Calculated properties

| formula | symmetry | case | functional | remark | result | measured |
|---|---|---|---|---|---|---|
| K$_8$SeS$_3$ | Pm$\bar{3}$m, cubic | - | PET-OMAD-S (machine-learned potential) | - | transverse wave speed c$_T$ in a polycrystalline solid 2.243 km/s; elastic Debye temperature θ$_D$ 230.0 K | - |
| HfTaCN | P3m1, trigonal | - | PBEsol | - | in-plane ρ$_0$ × λ (⊥ c) 28.43 10⁻¹⁶ Ω m²; c-axis resistivity–mean free path product 11.90 10⁻¹⁶ Ω m² | - |
| B2 ScPd | - | - | LDA | - | mean atomic volume 17 Å^3/atom | volume = 17.69 Å³/atom (diffraction) |
| delafossite CuAlO2 | R-3m | - | PBEsol | without LO-TO splitting | top zone-centre optical mode 753 cm^-1 | highest zone-centre phonon = 773 cm⁻¹ (delafossite 3R, powder, 300 K, Raman spectroscopy) |
| marcasite-type iron diselenide | - | under biaxial strain of +2.4% in the (100) plane, other dimensions fixed | PBEsol | - | ΔE vs. the undeformed cell 18.25 meV atom⁻¹; average in-plane stress (σ$_{xx}$ + σ$_{yy}$)/2 (tensile > 0) 7.367 GPa | - |
| gold(I) sulfide | Pn$\bar{3}$m, cubic | - | PBE | - | calculated minimum vertical band gap 2.151 eV | - |
| NaCl-type potassium hydride | - | - | PBE | - | CBM effective mass 0.52 mₑ | - |
| 2H-silicon carbide | - | uniaxially strained by -2.4% along [0001] | GFN1-xTB (tight binding) | - | ΔE vs. the undeformed cell 9.303 meV atom⁻¹; σ$_{uniaxial}$ (tensile > 0) -11.02 GPa | - |
| CsAu$_3$S$_2$ | P$\bar{3}$m1, trigonal | - | WC | doubtful: it includes the strain energy of another functional's geometry | formation energy per atom -0.4 eV per atom | - |
| MoSi2-type Ti$_2$Pd | I4/mmm, tetragonal | ε$_{biax}$ = +1.5% in the (001) plane | MEAM (force field) | doubtful: it relaxed to a cell whose proportions differ from the given one's by over 8% | mean atomic volume 16 Å^3/atom | unstrained Ti2Pd (I4/mmm): volume = 16.00 Å³/atom (diffraction) |
| fluorite-type SrCl2 | Fm-3m | -4.5% uniaxial strain along [111], other dimensions held | GW (G0W0 from PBE) | - | calculated minimum vertical band gap 7.977 eV | unstrained SrCl2 (Fm-3m): band gap = 7.5 eV (Cl K and L2) |
| IrRhAl$_2$ | P4/mmm, tetragonal | superlattice period 2 + 2 | RPBE | - | calculated energy gap 0.0 eV | - |
| Zn$_2$TeSe | P$\bar{4}$m2, tetragonal | - | PBEsol+D3(BJ) | - | mean atomic volume 25 Å^3/atom | - |
| Lu3TiH8 | Pm-3m | - | PBE | - | transverse wave speed c$_T$ in a polycrystalline solid 2.766 km/s; elastic Debye temperature θ$_D$ 429.4 K | - |
| TiTaB2 | P4/mmm | on the lattice of TiTaC2 | PBEsol | - | C13 122.7 GPa; C33 756.5 GPa; C44 112.5 GPa; orientationally averaged unscreened plasma frequency 6.752 eV; basal-plane Drude plasma energy ħω_p 6.687 eV; Drude plasma energy ħω_p along the c axis 6.881 eV | - |
| TaMo$_3$ | P4/mmm, tetragonal | - | LDA | doubtful | DOS near E$_F$ (about ±0.2 eV) 0.520 states/eV per atom | - |